{"compound": "Cu2ZnSnS4", "space_group": "No. 82", "system": "+2.4% biaxial strain parallel to (110), zero out-of-plane strain", "method": "BEEF-vdW", "remark": "doubtful: the gap is so narrow that the bands may be crossed or inverted", "calculated band gap [eV]": 0.05}
{"compound": "La2SnI2", "space_group": "R-3m", "method": "TPSS", "remark": "doubtful: it includes the strain energy of another functional's geometry", "ΔHf [eV/atom]": -1.29}
{"compound": "monoclinic Ga2S3", "system": "applied [001]–[010] shear of +3.38%", "method": "TASK", "calculated Eg^dir [eV]": 3.188, "observed": "unstrained Ga2S3 (monoclinic, Cc): band gap 3.05 eV (single crystal, 300 K, thermoreflectance)"}
{"compound": "KRhCl6", "space_group": "R-3", "method": "r²SCAN+SOC", "remark": "doubtful: a missing or small moment may come from starting with too little spin, or none", "calculated band gap [eV]": 0.00}
{"compound": "Al4CO4", "space_group": "No. 36", "system": "under uniaxial strain of +1.5% in the [001] direction, other dimensions fixed", "method": "DFT-PBEsol", "CBM effective mass [mₑ]": 0.37}
{"compound": "Sr4SeTe3", "space_group": "No. 65", "system": "-1.2% uniaxial strain parallel to [100]", "method": "GLLB-SC", "directionally averaged hole effective mass (harmonic mean) [mₑ]": 0.456}
{"compound": "BaGa4O7", "space_group": "No. 31", "method": "DFT (LDA)", "calculated Eg^dir [eV]": 2.907}
{"compound": "AlAs2GaN4", "space_group": "No. 82", "method": "DFT-PBEsol", "mean density of states in a window of roughly ±0.2 eV centred on EF [states/eV per atom]": 0.250}
{"compound": "FePt2Ag", "space_group": "No. 123", "system": "in the unit cell of FePt2Zn", "method": "DFT-PBEsol", "net spin moment [μB per atom]": 0.88}
{"compound": "MgCdCu3Ga", "space_group": "No. 186", "method": "DFT-r2SCAN", "volume per atom [Å³ per atom]": 14.6}
{"compound": "TiAl2", "space_group": "I41/amd", "system": "-0.8% biaxial strain in the (100) plane", "method": "DFT-r2SCAN", "lattice parameter c [Å]": 23.95, "theoretical density [g/cc]": 3.632, "avg. NN distance rNN [Å]": 2.712, "shortest Ti nearest-neighbour distance [Å]": 2.708, "distance from titanium to the furthest atom in its first coordination sphere [Å]": 3.002, "strain component in the direction normal to (100) [%]": 0.511, "observed": "unstrained TiAl2 (I41/amd): a = 3.967, c = 24.297 Å, density 3.512 g/cm³ (X-ray density)"}
{"compound": "C6H4BCl3N2Te", "space_group": "No. 12", "system": "in the unit cell of C6H4BCl3N2Se", "method": "rVV10", "calculated band gap [eV]": 1.07}
{"compound": "LuAgP2", "space_group": "No. 129", "method": "MACE-MPA-0 (machine-learned potential)", "remark": "without LO-TO splitting", "highest optical phonon frequency at Γ [cm^-1]": 266}
{"compound": "Sc2IrCu", "space_group": "Fm-3m", "method": "DFT-PBEsol", "C44 [GPa]": 65.42, "Poisson's ratio (Hill)": 0.342, "longitudinal sound speed in the polycrystalline material [km/s]": 4.806, "aggregate shear-wave velocity VS [km/s]": 2.355, "Debye temperature from elastic constants [K]": 310.3}
{"compound": "BSe", "space_group": "Fmm2", "method": "DFT (LDA)", "volume per atom [Å³ per atom]": 15.8}
{"compound": "Mg12Zn2In3Ga", "space_group": "P-6", "system": "+1% biaxial strain in the (10-10) plane", "method": "DFT-HSE06", "volume per atom [Å³ per atom]": 21.6}
{"compound": "W4NiGaS8", "space_group": "No. 216", "method": "PET-OMat-S (machine-learned potential)", "longitudinal sound speed in the polycrystalline material [km/s]": 4.274, "aggregate shear-wave velocity VS [km/s]": 1.608, "Debye temperature from elastic constants [K]": 209.2}
{"compound": "HgZn2Te3", "space_group": "No. 8", "system": "Cm-ordered", "method": "DFT-PBEsol", "ΔHf [eV/atom]": -0.31}
{"compound": "CsTl2TaSe4", "space_group": "No. 121", "method": "PET-OMat-S (machine-learned potential)", "C44 [GPa]": 2.26, "Poisson's ratio (Hill)": 0.349, "longitudinal sound speed in the polycrystalline material [km/s]": 1.955, "aggregate shear-wave velocity VS [km/s]": 0.942, "Debye temperature from elastic constants [K]": 95.07}
{"compound": "Cd2Hg2SeTe3", "space_group": "Ima2", "method": "PET-OMat-S (machine-learned potential)", "ΔHf [eV/atom]": -0.32}
{"compound": "Rb3K2LiAs2", "space_group": "No. 166", "method": "DFT-r2SCAN", "remark": "doubtful", "directionally averaged hole effective mass (harmonic mean) [mₑ]": 1.721}
{"compound": "ScPS4", "space_group": "No. 2", "system": "(001) in-plane biaxial strain of -0.75%", "method": "r²SCAN+D3(BJ)", "lattice constant a [Å]": 6.141, "cell length b [Å]": 6.385, "lattice parameter c [Å]": 6.676, "theoretical density [g/cc]": 2.625, "avg. NN distance rNN [Å]": 2.114, "shortest P nearest-neighbour distance [Å]": 1.995}
{"compound": "CO2", "space_group": "No. 64", "system": "at 1 GPa", "method": "optB86b-vdW", "directionally averaged hole effective mass (harmonic mean) [mₑ]": 2.589}
{"compound": "Na2VS2F", "space_group": "No. 12", "method": "DFT-HSE06", "maximum site-projected spin moment [μ_B]": 1.821}